{"compound": "O4 Ru1 V1", "space_group": "Cmmm", "method": "DFT-LDA", "density of states N(E) averaged over approximately EF ± 0.2 eV [states/eV per atom]": 0.564}
{"compound": "Co1 Mn1 Rh6", "space_group": "P-6m2", "system": "uniaxial [1-100] strain of -2.4%", "method": "GGA-PBE", "density of states N(E) averaged over approximately EF ± 0.2 eV [states/eV per atom]": 1.406, "spin polarisation near the Fermi level [%]": -21.12, "largest on-site spin moment [Bohr magnetons]": 2.991, "strain-induced change in total energy [meV/atom]": 7.907, "longitudinal stress in uniaxial tension (+) or compression (−) [GPa]": -7.771}
{"compound": "Au1 Sb1 Sn8", "space_group": "C222", "system": "biaxial ε∥ = -1.6%, (001) plane", "method": "r²SCAN", "remark": "doubtful: the k-mesh, or the interpolation on it, may be too coarse", "density of states N(E) averaged over approximately EF ± 0.2 eV [states/eV per atom]": 0.474}
{"compound": "Mo7 Ta1", "space_group": "C2/m", "method": "RPBE", "density of states N(E) averaged over approximately EF ± 0.2 eV [states/eV per atom]": 0.560}
{"compound": "NiAs-type platinum monobismuthide", "space_group": "P6_3/mmc", "system": "at p = 3 GPa", "method": "GGA-PBEsol", "density of states N(E) averaged over approximately EF ± 0.2 eV [states/eV per atom]": 0.452, "mean carrier speed at the Fermi energy [10⁵ m/s]": 9.076}
{"compound": "scandium phosphide (ScP)", "space_group": "Fm-3m", "method": "DFT-LDA", "density of states N(E) averaged over approximately EF ± 0.2 eV [states/eV per atom]": 0.134, "Hill-averaged shear modulus GH [GPa]": 70.44, "aggregate Young's modulus Y (VRH) [GPa]": 174.3, "c11 [GPa]": 258.4, "c12 [GPa]": 36.59, "c44 [GPa]": 51.55}
{"compound": "hafnium diselenide (HfSe2)", "space_group": "P-3m1", "system": "in the HfS2 lattice", "method": "DFT-LDA", "density of states N(E) averaged over approximately EF ± 0.2 eV [states/eV per atom]": 0.136}
{"compound": "Mn2 S1 Se1", "space_group": "P3m1", "method": "GGA-PBE", "remark": "doubtful", "density of states N(E) averaged over approximately EF ± 0.2 eV [states/eV per atom]": 0.356, "spin polarisation near the Fermi level [%]": -38.70}
{"compound": "Sn2SeTe", "space_group": "Pmn21", "system": "on the lattice of Ge2SeTe", "method": "DFT-LDA", "density of states N(E) averaged over approximately EF ± 0.2 eV [states/eV per atom]": 0.088}
{"compound": "Al1 C2 N2 Nb3", "space_group": "Cm", "method": "GGA-PBEsol", "density of states N(E) averaged over approximately EF ± 0.2 eV [states/eV per atom]": 0.391}
{"compound": "NaZrAl4", "space_group": "Pm", "method": "PW91", "density of states N(E) averaged over approximately EF ± 0.2 eV [states/eV per atom]": 0.499}
{"compound": "C1 N3 Nb2 Zr2", "space_group": "I4/mmm", "system": "at p = 10 GPa", "method": "revTPSS", "density of states N(E) averaged over approximately EF ± 0.2 eV [states/eV per atom]": 0.354}
{"compound": "HfZrN2", "space_group": "P4/mmm", "system": "-1.5% uniaxial strain along [110], other dimensions held", "method": "BLYP", "density of states N(E) averaged over approximately EF ± 0.2 eV [states/eV per atom]": 0.329, "mean carrier speed at the Fermi energy [10⁵ m/s]": 9.631, "strain-induced change in total energy [meV/atom]": 4.418, "longitudinal stress in uniaxial tension (+) or compression (−) [GPa]": -7.787}
{"compound": "3R-niobium disulfide", "method": "PBE+D3(BJ)", "density of states N(E) averaged over approximately EF ± 0.2 eV [states/eV per atom]": 0.859, "mean carrier speed at the Fermi energy [10⁵ m/s]": 2.490, "Hill-averaged shear modulus GH [GPa]": 31.58, "aggregate Young's modulus Y (VRH) [GPa]": 79.86, "c11 [GPa]": 184.9, "c12 [GPa]": 62.28}
{"compound": "Be3 In1", "space_group": "P-6m2", "system": "in the Be3Al lattice", "method": "GGA-PBEsol", "density of states N(E) averaged over approximately EF ± 0.2 eV [states/eV per atom]": 0.264, "mean carrier speed at the Fermi energy [10⁵ m/s]": 9.334}
{"compound": "sodium iron trifluoride (NaFeF3)", "space_group": "Cmcm", "method": "GGA-PBEsol", "density of states N(E) averaged over approximately EF ± 0.2 eV [states/eV per atom]": 0.710, "spin polarisation near the Fermi level [%]": -100, "largest on-site spin moment [Bohr magnetons]": 3.393, "experimental value": "NaFeF3 (Pnma): ordered moment 4.246 μB (for Fe, 2 K, neutron powder diffraction)"}